DFT results

Compound & Symmetry & System & Functional & Remark & Result & measured \\
\hline
luzonite-type In3GaAs4 & P-43m, cubic & - & DFT (PBEsol) & - & volume 27 Å³/atom & - \\
monoclinic Ta2NbSe2Te4 & Cm, monoclinic & -0.75% [001] uniaxial strain & PBE+D3(BJ) & - & maximum distance from Nb to its first-shell neighbors 3.167 angstrom; average transverse strain 0.158 % & - \\
zinc-blende AlP & F-43m & -0.5% biaxial strain in the (110) plane & DFT (PBEsol) & - & minimum optical phonon frequency ω_min at the Γ point (imaginary modes negative) 436.8 1/cm; average high-frequency dielectric constant 8.313; static refractive index n(0) averaged over directions 2.883 & unstrained AlP (F-43m): electronic permittivity = 7.54, refractive index = 3.027 (at 506 nm, at the band gap energy) \\
cubic Cu2S & Pn-3m, cubic & - & DFT (r2SCAN) & - & electron effective mass 0.23 m_e & - \\
Li2CoCl4 & Cmmm & +0.5% uniaxial strain along [010] & DFT (PBEsol) & - & volume 18 Å³/atom & - \\
tetragonal Pb2GeSn & P-4m2, tetragonal & - & DFT (r2SCAN) & - & volume 35 Å³/atom & - \\
rhombohedral Cr2Se3 & - & +2.4% isotropic strain within the (0001) plane & DFT (PBE) & - & unit cell dimension a 6.497 angstrom; c-axis length 17.27 angstrom; density ρ 5.381 g/cm^3; mean NN distance 2.549 angstrom; shortest bond length from Cr to its first coordination sphere 2.545 angstrom; maximum distance from Cr to its first-shell neighbors 2.581 angstrom & unstrained Cr2Se3 (M (monoclinic, I2/m), C2/m): density = 5.84 g/cm³ (X-ray density); unstrained Cr2Se3 (R-3): a = 6.25, c = 17.28 Å (diffraction) \\
MoW3S8 & R3m & -1.5% biaxial strain in the (0001) plane & DFT-LDA & - & volume 16 Å³/atom & - \\
cubic MgCdNi4O8 & F-43m, cubic & - & PET-OMat-S (machine-learned potential) & - & volume 11 Å³/atom & - \\
hexagonal H & P6_3/mmc, hexagonal & - & rev-vdW-DF2 & doubtful & volume 12 Å³/atom & - \\
hexagonal MoSb & P-6m2, hexagonal & - & MACE-MPA-0 (machine-learned potential) & - & volume 20 Å³/atom & - \\
La2Cl3I3 & Amm2 & -1.5% uniaxial strain along [100] & PBE+D3(BJ) & - & minimum optical phonon frequency ω_min at the Γ point (imaginary modes negative) 55.65 1/cm; average high-frequency dielectric constant 5.128 & - \\
trigonal Ga3Ni2 & P-3m1, trigonal & - & DFT (PBE) & - & volume 14 Å³/atom & volume = 13.89 Å³/atom (diffraction) \\
hexagonal SnGe & P6_3mc, hexagonal & - & WC & - & volume 29 Å³/atom & - \\
Zr5Al2C3 & R-3m & +1.6% biaxial strain in the (11-20) plane, other dimensions held & DFT (PBEsol) & - & calculated energy gap 0.0 eV & - \\
monoclinic LiNbO3 & P2_1/c, monoclinic & +3% axial strain along [010] at fixed cross-section & DFT (PBEsol) & - & mean NN distance 1.913 angstrom; shortest bond length from Li to its first coordination sphere 1.929 angstrom; maximum distance from Li to its first-shell neighbors 2.300 angstrom & - \\